First-principles data

ordered AlAs0.25P0.75 in #215, +1.5% isotropic strain within the (111) plane; PBE0; computed E_gap 2.6 eV
ZnSnN2 in R3m, +1% biaxial strain in the (0001) plane; r²SCAN; E_strain 2.619 meV per atom; average in-plane stress (σxx + σyy)/2 (tensile > 0) 3.213 GPa
RhPb2 in #140; r²SCAN; atomic volume 22 Å^3/atom [experiment: volume 21.64 Å³/atom (diffraction)]
Ta2Mo3Co3 in #38, under 3 GPa pressure; GGA-PBE; atomic volume 14 Å^3/atom
gallium(II) telluride (GaTe), two-dimensional crystal; GGA-PBE; electron effective mass 0.29 m0
CoNi2Si6 in #71, +2.25% isotropic strain within the (001) plane; GGA-PBEsol; atomic volume 13 Å^3/atom
Ge2STe in Pm; GLLB-SC; computed E_gap 0.7 eV
L12 Fe3Pd in #221; GGA-PBE; unit-cell edge length a 3.727 Å; ρ 8.784 g/cm^3; mean NN distance 2.636 Å [experiment: a = 3.818 Å (diffraction)]
BiSbTe3 in #160; PBE0; computed min. direct gap 0.777 eV
ordered AlP0.5As0.5 in #156, +1.5% [11-20] uniaxial strain, lateral dimensions fixed; r²SCAN; static relative permittivity 10
nickel (Ni) in #225; PBE+rVV10L; atomic volume 11 Å^3/atom [experiment: volume 10.94 Å³/atom (diffraction)]
rutile tungsten dioxide; GGA-PBE; incompressibility 291 GPa